{"compound": "TiCo6Ge6", "space_group": "P6/mmm", "system": "(10-11) surface, 7.6 Å film", "method": "r2SCAN meta-GGA", "work function [eV]": 4.9}
{"compound": "cobalt monoboride", "space_group": "Pnma", "system": "(010) surface, 4.6-Å-thick slab", "method": "DFT (PBEsol)", "work function [eV]": 5.4}
{"compound": "Pt3Ni4", "space_group": "C2/m", "system": "(100) surface, 5.3-Å-thick slab", "method": "r2SCAN meta-GGA", "work function [eV]": 5.1}
{"compound": "PtNiSi2", "space_group": "Pmc2_1", "system": "(010) surface, 5.8-Å-thick slab", "method": "DFT (PBEsol)", "work function [eV]": 4.8}
{"compound": "carborundum", "space_group": "R3m", "system": "(11-20) surface, 6.2-Å-thick slab", "method": "DFT-LDA", "work function [eV]": 5.0, "experiment": "SiC (phase not stated): work function = 3.5 eV (apparent (Richardson) work function, thermionic emission)"}
{"compound": "Ni2In3", "system": "film, in (0001) orientation,, ~11 Å thick, outermost In replaced by Al", "method": "DFT (PBEsol)", "work function [eV]": 4.4}
{"compound": "ordered PdGe0.5Si0.5", "space_group": "P2_1", "system": "(100) surface, 9.9-Å-thick slab", "method": "DFT (PBE)", "work function [eV]": 4.4}
{"compound": "hexagonal tantalum heminitride", "space_group": "P-31m", "system": "(10-10) surface, 4.6-Å-thick slab", "method": "r2SCAN meta-GGA", "work function [eV]": 3.7}
{"compound": "SrCu2Sb2", "space_group": "P4/nmm", "system": "(100) surface, 4.5 Å film", "method": "r2SCAN meta-GGA", "work function [eV]": 3.9}
{"compound": "Pt2NiTe3", "space_group": "C2/m", "system": "(100) surface, 8.3-Å-thick slab", "method": "DFT (PBEsol)", "work function [eV]": 4.8}
{"compound": "TiNbC", "space_group": "P3m1", "system": "(11-20) surface, 4.6 Å film", "method": "DFT (PBEsol)", "work function [eV]": 3.5}
{"compound": "RhPtO4", "space_group": "Cmmm", "system": "(010) surface, 12.8-Å-thick slab", "method": "DFT (PBEsol)", "work function [eV]": 6.6}
{"compound": "AgAl", "space_group": "P-6m2", "system": "(11-20) surface, 7.4 Å film", "method": "PBE+D3(BJ)", "work function [eV]": 4.2}
{"compound": "manganese monophosphide", "space_group": "Pnma", "system": "(100) surface, 7.7-Å-thick slab", "method": "DFT (PBEsol)", "work function [eV]": 4.9}
{"compound": "TiPtSi2", "space_group": "Pmn2_1", "system": "(100) surface, 4.0-Å-thick slab", "method": "DFT (PBE)", "work function [eV]": 4.6}
{"compound": "TiCu", "space_group": "P-6m2", "system": "(11-20) surface, 7.9-Å-thick slab", "method": "DFT-LDA", "work function [eV]": 3.0}
{"compound": "moncheite (platinum ditelluride)", "system": "(11-20) surface, 10.1-Å-thick slab", "method": "DFT (PBE)", "work function [eV]": 4.9, "experiment": "PtTe2 (1T, P-3m1): work function = 4.65 eV (single crystal, (001) face, ultraviolet photoelectron spectroscopy)"}
{"compound": "LiC6", "space_group": "P6/mmm", "system": "(10-10) surface, 11.2-Å-thick slab", "method": "r2SCAN meta-GGA", "work function [eV]": 5.6}
{"compound": "ordered Mg0.5Zn0.5O", "system": "film, in (110) orientation,, film thickness ~8 Å, {100}-oriented with respect to the parent cubic axes, Hg in place of the outermost Zn", "method": "DFT (PBE)", "work function [eV]": 3.4}
{"compound": "HfSn2Te6", "system": "two-dimensional (2D) nanosheet", "method": "r2SCAN meta-GGA", "work function [eV]": 5.3}
{"compound": "CoPtGeSi", "space_group": "Pmn2_1", "system": "(100) surface, 3.5-Å-thick slab", "method": "r2SCAN meta-GGA", "work function [eV]": 4.8}
{"compound": "YHfCoNi", "space_group": "Pmc2_1", "system": "(010) surface, 5.1-Å-thick slab", "method": "DFT (PBE)", "work function [eV]": 3.0}
{"compound": "GaAl6", "space_group": "C2/m", "system": "(100) surface, 14.1-Å-thick slab", "method": "DFT (PBEsol)", "work function [eV]": 4.0}
{"compound": "ε-cobalt monosilicide", "system": "(001) surface, 6.6-Å-thick slab", "method": "DFT-LDA", "work function [eV]": 4.7, "experiment": "CoSi (P213): work function = 4.87 eV (polycrystal)"}